First-principles data

ordered Hf0.5Zr0.5C (P-6m2, no. 187) | MACE-MPA-0 (machine-learned potential) | formation energy from the elements -0.87 eV per atom
PbMgSn2Se4 (Cmmm) | PBEsol | formation energy from the elements -0.65 eV per atom
Ag1 Co1 S2 (P63/mmc, no. 194) | PBEsol | theoretical density 5.806 g/cm3 | average nearest-neighbor distance 2.252 Å | a 3.307 Å | lattice constant c 13.94 Å | mean bond length between the Co site and its 6 nearest neighbours 2.215 Å
Ga5N2PSb2 (R3m) | PBEsol | formation energy from the elements 0.05 eV per atom
Sc4SnSe3 (Cmmm), -0.75% biaxial strain in the (010) plane | HSE06 | calculated bandgap 0.00 eV
Ga2 Ni9 Zn1 (P4/mmm, no. 123) | PET-OMat-S (machine-learned potential) | compression modulus 177 GPa
C2H2N6O4 (P21/c), at 3 GPa | r²SCAN+D3(BJ) | longest C–X distance (X = first-shell neighbor) 1.434 Å | volume strain εV -11.82 %
ordered Hg0.4Zn0.6Te (R3m, no. 160) | WC | formation energy from the elements -0.22 eV per atom
Ni2 O4 Si1 (Fd-3m, no. 227), ε_[111] = -0.5%, uniaxial | MVS | net magnetic moment μ 0.57 μB/atom
In1 P1 Se1 Zn1 (R3m, no. 160) | N12 (remark: doubtful) | ε∞ (isotropic average) 8.502 | polarization-averaged long-wavelength refractive index 2.916
Cu3 Mn1 Te4 (P-42m, no. 111), using the MnFe3Te4 cell parameters | PBEsol | net magnetic moment μ 0.30 μB/atom
ordered In0.25Ga0.75S (R3m, no. 160) | PET-OMAD-S+D3(BJ) (machine-learned potential) | volume per atom 21.3 Å³/atom
BaPb2Nb2O8 (R3m) | r2SCAN | calculated bandgap 4.06 eV
Cu1 F4 Sr1 (I41/a, no. 88) | optB88-vdW (remark: doubtful: it includes the strain energy of another functional's geometry) | formation energy from the elements -2.96 eV per atom
LaMn2 (Fd-3m), on the lattice of LaAl2 | r2SCAN | net magnetic moment μ 2.23 μB/atom
Ca1 Fe1 Ge2 Ir1 (I-4m2, no. 119), +0.75% equibiaxial strain in (100) | HISS | density of electronic states g(E) within roughly 0.2 eV on either side of the Fermi level 0.268 states/eV per atom | DOS spin polarization near EF 25.64 % | largest on-site spin moment 3.271 μB
α-TiCl3 | r²SCAN+rVV10 | volume per atom 22.4 Å³/atom; vs experiment: volume = 24.04 Å³/atom (diffraction)
Cu3 Ti2 (P4/nmm, no. 129) | LDA | net magnetic moment μ 0.00 μB/atom
C16H11N3 (P-1), at 1 GPa | rVV10 | volume per atom 8.9 Å³/atom; vs experiment: C16H11N3 (P-1) at ambient pressure: volume = 9.89 Å³/atom (293 K, diffraction)
Co3In2B2 (Cmmm) | PBEsol | theoretical density 8.908 g/cm3 | average nearest-neighbor distance 2.198 Å | a 2.978 Å | b lattice parameter 18.70 Å | lattice constant c 2.865 Å | mean bond length between the In site and its 14 nearest neighbours 2.832 Å
Ag7 Cd1 (Fm-3m, no. 225) | WC (remark: doubtful: it includes the strain energy of another functional's geometry) | formation energy from the elements -0.03 eV per atom
Cs2 Cu1 K1 Rb2 Sb2 (R-3m, no. 166), +2% equibiaxial strain in (10-10) | MACE-MPA-0 (machine-learned potential) | elastic strain energy 2.278 meV/atom | average of the two in-plane principal stresses (tension taken as positive) 0.428 GPa
Sb (Im-3m, no. 229), under 1 GPa pressure | r2SCAN | density of electronic states g(E) within roughly 0.2 eV on either side of the Fermi level 0.584 states/eV per atom | average electron speed at the Fermi level 14.98 10⁵ m/s
Ca3PClBr2 (P4/mmm), on the lattice of Ca3AsClBr2 | r2SCAN | orientationally averaged effective hole mass (harmonic average) 0.479 m_0